Computed values

formula; space group; case; experimental value; theory; remark; result
CN; Pnnm; -; -; LDA; -; computed direct gap Eg,dir 4.684 eV
CaC₂; I4/mmm; (001)-plane biaxial strain: +3%; -; B3LYP; -; computed direct gap Eg,dir 4.341 eV
ordered AlAs₀.₇₅Sb₀.₂₅; P-4m2; -; -; MS1; -; computed direct gap Eg,dir 1.479 eV
Ga₇AlTe₂Se₆; P3m1; -; -; HSE06+D3; -; computed direct gap Eg,dir 1.687 eV
zircon-type ScPO₄; I4₁/amd; -; -; HSE06; -; computed direct gap Eg,dir 6.979 eV
LaTaN₂O; Fmmm; ε_[100] = -3%, uniaxial; unstrained LaTaN2O (alloy, Imma): band gap = 2.0 eV (optical measurement); HSE06; -; "computed direct gap Eg,dir 1.657 eV; hole effective mass mh* harmonically averaged over directions 0.319 m_0; strain-induced change in total energy 14.62 meV/atom; uniaxial tensile stress (negative in compression) -12.09 GPa"
Na₄AlGaF₁₀; C2/m; applied [100]–[010] shear of +3.6%; -; HSE06; -; "computed direct gap Eg,dir 8.254 eV; median photon energy of the optical transitions 18.15 eV"
Cu₂NbVO₆; R3; -; -; EV93; -; computed direct gap Eg,dir 0.794 eV
SrBi₂S₄; R-3m; lattice parameters set to CaBi₂S₄ values; -; MS1; -; computed direct gap Eg,dir 1.335 eV
NaCl; R3m; -; NaCl (NaCl type, Fm-3m): band gap = 8.5 eV; DD-r2SCANH; -; computed direct gap Eg,dir 8.776 eV
ZnS; P3m1; (10-10)-plane biaxial strain: -2%; ZnS (sphalerite, F-43m): band gap = 3.8 eV (p-type); GW (G₀W₀@r2SCAN); doubtful: the k-mesh, or the interpolation on it, may be too coarse; computed direct gap Eg,dir 3.582 eV
Be2Mg3Se2Te3; R3m; +2% biaxial strain in the (0001) plane; -; B3LYP; -; computed direct gap Eg,dir 2.820 eV
LiTaO3; R-3c; +4.5% shear strain between [0001] and [1-100]; unstrained LiTaO3 (R3c): smallest direct gap = 4.9 eV (298 K); rVV10; -; computed direct gap Eg,dir 3.334 eV
beta-cristobalite SiO2; I-42d; +1.2% biaxial strain in the (100) plane; unstrained SiO2 (P42/mnm): optical gap = 8.75 eV (single crystal, 290 K, optical absorption threshold); r2SCAN; -; computed direct gap Eg,dir 6.396 eV
ordered SnSe₀.₅Te₀.₅; Cm; ε_[100] = -0.5%, uniaxial; -; LDA; -; computed direct gap Eg,dir 0.643 eV
Zn₂SnGeW₂O₁₂; P-3; -; -; GW (G₀W₀@r2SCAN); -; computed direct gap Eg,dir 3.987 eV
CaAl₂Se₂S₂; P-4; -; -; TASK; -; computed direct gap Eg,dir 5.314 eV
Pb₃SSe₂; P-3m1; (0001)-plane biaxial strain: -0.75%; -; PBEsol0; -; computed direct gap Eg,dir 1.171 eV
KAlTe₂; P4₂/m; (001)-plane biaxial strain: +1.5%; -; r2SCAN; -; computed direct gap Eg,dir 2.731 eV
AlPSnS; P3m1; -; -; HSE06+D3; -; "computed direct gap Eg,dir 1.821 eV; modulus of rigidity (Hill average) 17.38 GPa; E_Hill 43.52 GPa; elastic stiffness coefficient c11 112.0 GPa; elastic stiffness coefficient c12 27.77 GPa; elastic stiffness coefficient c13 9.09 GPa"
CsBi₄Te₆; C2/m; (100)-plane biaxial strain: -1%; unstrained CsBi4Te6 (C2/m): band gap = 0.1 eV (approximate value); HSEsol; -; "computed direct gap Eg,dir 0.745 eV; hole effective mass mh* harmonically averaged over directions 0.148 m_0"
C₁₀H₆Cl₂N₂S₂; P-1; -; -; HSE06+D3(BJ); -; computed direct gap Eg,dir 3.293 eV
InAl₅As₄Sb₂; P3m1; -; -; HSE06; -; computed direct gap Eg,dir 0.266 eV
Sr₃Cu₂Zn₂As₄; P-3m1; (0001)-plane biaxial strain: +1.2%; -; HSE06; doubtful; computed direct gap Eg,dir 0.460 eV
Sc₆S₂OSe₆; Imm2; -; -; HSE06; -; computed direct gap Eg,dir 3.385 eV
AuCuBi₂O₂Se₂; P-4m2; -; -; HSE06; -; computed direct gap Eg,dir 1.192 eV
LiLuO2; I41/amd; +1.5% biaxial strain in the (110) plane; -; AM05; -; computed direct gap Eg,dir 3.900 eV
MgAg₂SiTe₄; I-42m; -; -; N12; -; computed direct gap Eg,dir 0.693 eV
α-PbO2-type SnO2; Pbcn; -4.5% biaxial strain in the (100) plane; SnO2 (Pbcn): band gap = 3.74 eV (film, optical transmission); HSE06; -; "computed direct gap Eg,dir 3.312 eV; hole effective mass mh* harmonically averaged over directions 1.520 m_0; median photon energy of the optical transitions 11.35 eV"
MgTl₂CdF₆; P4/mmm; P = 12 GPa; -; M06-HF; -; computed direct gap Eg,dir 11.62 eV
CdZn₃S₂Se₂; Cmm2; lattice parameters set to PbZn₃S₂Se₂ values; -; HSE06; -; "computed direct gap Eg,dir 1.795 eV; hole effective mass mh* harmonically averaged over directions 0.401 m_0"
AsFBr₂; Cm; lattice parameters set to AsFCl₂ values; -; HSE06+D3(BJ); doubtful: it relaxed to a cell whose proportions differ from the given one's by over 8%; "computed direct gap Eg,dir 4.231 eV; hole effective mass mh* harmonically averaged over directions 1.224 m_0"